DFT results

Q: What does DD-RSH-CAM give for a vacant Se site in Sb4(P2Se6)3 (P21/c, #14) (site 4e at 0.13 0.15 0.06)?
A: The (+2/0) CTL above the VBM is 0.55 eV, the (+2/0) CTL below the CBM is 1.67 eV, the (0/−1) CTL above the VBM is 1.89 eV, the (0/−1) CTL below the CBM is 0.33 eV, the (−1/−2) CTL above the VBM is 1.92 eV and the (−1/−2) CTL below the CBM is 0.30 eV.

Task: estimate the DD-RSH-CAM result for Si replacing N in Ba2CaC6O6N6 (R-3, #148) (remark: further charges may be stable).
Answer: (+3/+2) CTL above the VBM 1.60 eV, (+3/+2) CTL below the CBM 6.21 eV, (+2/+1) CTL above the VBM 3.10 eV, (+2/+1) CTL below the CBM 4.71 eV, (+1/0) CTL above the VBM 4.11 eV and (+1/0) CTL below the CBM 3.70 eV

Q: What does r2SCAN+rVV10 give for the (100) surface of PdSe2O5 (C2/c) (ending in Se over 2 O, from the bulk band edges)?
A: The electron affinity χ is 4.2 eV.

Q: What does r2SCAN meta-GGA give for the (001) face of YPd2B2C (yttrium palladium borocarbide) (I4/mmm, #139) (top layer YC, then B and, on the other side, top layer B, then 2 Pd)?
A: The average surface energy is 1.93 J/m2 and the average isotropic surface stress (positive = tensile) is 0.7 N/m.

Q: What does r2SCAN+rVV10 give for SrSbS2F (P-1, #2)?
A: The monolayer thickness excluding van der Waals radii is 10.10 angstrom, the bulk interlayer spacing is 13.27 angstrom and the closest interlayer contact distance is 3.61 angstrom.

Task: estimate the r2SCAN meta-GGA result for the (110) surface of La2NCl3 (Ibam) (ending in half a plane of Cl over Cl).
Answer: outward relaxation of surface Cl atoms relative to the slab center -0.18 angstrom

Q: What does r2SCAN meta-GGA give for the intermetallic Y5Rh2In4 (110) surface (Pbam, #55) (top layer 2 In, then Rh)?
A: The work function is 3.9 eV.

Task: estimate the r2SCAN with HSE06 band edges result for S on F's site in RhF3 (R-3c).
Answer: zero-phonon line (ZPL) for hole capture at q = -1 2.85 eV, Franck-Condon shift d_FC for capture of a hole by a center of charge -1 0.13 eV, free-to-bound emission peak (radiative hole capture, initial q = -1) 2.72 eV and emission linewidth at 300 K for hole capture by the -1 charge state 0.19 eV

Q: What does r2SCAN meta-GGA give for the intermetallic Y6Pt13Al4 (110) surface (Im-3m, #229) (top layer Pt, then 4 Pt)?
A: The work function is 4.2 eV.

Q: What does r2SCAN+U give for sarcopside-type nickel orthophosphate?
A: The calculated band-gap energy is 3.9 eV.
Experimentally, it has a band gap of 4.74 eV (powder, diffuse reflectance).

Q: What does r2SCAN meta-GGA give for a neutral Rh vacancy in Rh8Zn5B4 (Cmmm) (site 8p at 0.17 0.41 0, Rh-rich)?
A: The E_form is 1.9 eV.

Task: estimate the HSE06 hybrid DFT result for the (101) face of magnesium nickel oxide MgNi2O4 (I41/a, #88) (top layer 2 O, then 3 Ni, from the bulk band edges).
Answer: ionization energy 7.5 eV